C15H14BrNO4 (P1): calculated and measured properties

Volume: measured: 9.79 Å³/atom (150 K, diffraction) | calculated: r2SCAN+rVV10 9.39 Å³/atom